ZrSiO4 (I41/amd): calculated and measured properties

### Longitudinal speed of sound
| source | value | notes |
|---|---|---|
| lab | 8.935 km/s | zircon, single crystal, 298 K, Hill average from single-crystal elastic constants, ultrasonic pulse |
| LDA | 8.918 km/s | calculated |
| HSE06 | 8.941 km/s | calculated |
| MACE-MPA-0+D3(BJ) (machine-learned potential) | 8.589 km/s | calculated |
| PBEsol | 8.76 km/s | calculated |
| SevenNet-0 (machine-learned potential) | 8.493 km/s | calculated |
| r²SCAN, from the elastic constants | 8.92 km/s | calculated |
| r2SCAN | 8.947 km/s | calculated |
| PET-OMAD-S (machine-learned potential) | 8.603 km/s | calculated |
| rigid-ion Morse (force field) | 9.418 km/s | calculated |

### Shear modulus
| source | value | notes |
|---|---|---|
| lab | 98.5 GPa | zircon, 293 K, resonant ultrasound spectroscopy |
| lab | 109 GPa | zircon, single crystal, 298 K, isotropic average, nonmetamict |
| lab | 108.92 GPa | zircon, single crystal, 298 K, Hill average from single-crystal elastic constants, ultrasonic pulse |
| lab | 109.3 GPa | single crystal, 295 K, Voigt-Reuss-Hill average of measured adiabatic elastic constants |
| MS2 | 103 GPa | calculated |
| optB88-vdW | 101 GPa | calculated |
| HSE06 | 107 GPa | calculated |
| r²SCANh | 109 GPa | calculated |
| PBEsol | 101.6 GPa | calculated |
| r2SCAN | 106 GPa | calculated |
| revTPSS | 100 GPa | calculated |
| vdW-DF-cx | 102 GPa | calculated |
| LDA | 106.7 GPa | calculated |
| LAK | 104 GPa | calculated |
| PBE | 96.9 GPa | calculated |
| r²SCAN+D3 | 108 GPa | calculated |
| rigid-ion Morse (force field) | 118.3 GPa | calculated |
| PBE0 | 108 GPa | calculated |

### C11
| source | value | notes |
|---|---|---|
| lab | 424.4 GPa | zircon |
| lab | 423 GPa | zircon |
| lab | 426.8 GPa | single crystal, 295 K, adiabatic |
| PBE | 370 GPa | calculated |
| PBE0 | 418 GPa | calculated |
| HSE06 | 420.2 GPa | calculated |
| r2SCAN | 418 GPa | calculated |
| SCAN | 423 GPa | calculated |
| PBEsol | 406.1 GPa | calculated |
| r²SCAN+rVV10 | 430 GPa | calculated |
| RPBE | 337 GPa | calculated |
| rigid-ion Morse (force field) | 527.9 GPa | calculated |
| rev-vdW-DF2 | 400 GPa | calculated |
| MS2 | 406 GPa | calculated |
| r²SCANh | 429 GPa | calculated |
| LDA | 437 GPa | calculated |
| PET-OMAD-S (machine-learned potential) | 389.8 GPa | calculated |

### Poisson's ratio
| source | value | notes |
|---|---|---|
| lab | 0.25 | zircon, 298 K |
| HSE06 | 0.296 | calculated |
| r2SCAN | 0.296 | calculated |
| rVV10 | 0.296 | calculated |
| MS2 | 0.299 | calculated |
| LDA | 0.304 | calculated |
| PBE0 | 0.297 | calculated |
| vdW-DF-cx | 0.299 | calculated |
| rigid-ion Morse (force field) | 0.299 | calculated |
| BLYP | 0.289 | calculated |
| PBE | 0.295 | calculated |
| PBEsol | 0.301 | calculated |
| revPBE | 0.291 | calculated |
| SevenNet-0 (machine-learned potential) | 0.305 | calculated |
| r²SCAN+rVV10 | 0.299 | calculated |

### Highest zone-center phonon (calculated without LO-TO splitting)
| source | value | notes |
|---|---|---|
| lab | 1008 cm⁻¹ | zircon, tetragonal, Raman spectroscopy |
| PBEsol | 999 cm⁻¹ | calculated |
| PBE | 971.1 cm⁻¹ | calculated |
| r²SCAN+D3(BJ) | 1020 cm⁻¹ | calculated |
| r²SCANh | 1024 cm⁻¹ | calculated |
| PET-OMAD-S (machine-learned potential) | 985.5 cm⁻¹ | calculated |
| LDA | 1021 cm⁻¹ | calculated |
| PBE0 | 1018 cm⁻¹ | calculated |
| r2SCAN | 1011 cm⁻¹ | calculated |
| HSE06 | 1018 cm⁻¹ | calculated |

### Lattice constant a
| source | value | notes |
|---|---|---|
| lab | 6.61 Å | zircon |
| LAK | 6.657 Å | calculated |
| revPBE+D3 | 6.627 Å | calculated |
| PBE0 | 6.613 Å | calculated |
| RPBE | 6.732 Å | calculated |
| optB88-vdW | 6.648 Å | calculated |
| HSE06+D3 | 6.572 Å | calculated |
| HSEsol | 6.573 Å | calculated |
| r2SCAN | 6.623 Å | calculated |
| PBEsol | 6.618 Å | calculated |
| PBE | 6.677 Å | calculated |
| LDA | 6.564 Å | calculated |
| HSE06 | 6.616 Å | calculated |
| rVV10 | 6.68 Å | calculated |
| r²SCAN+D3 | 6.607 Å | calculated |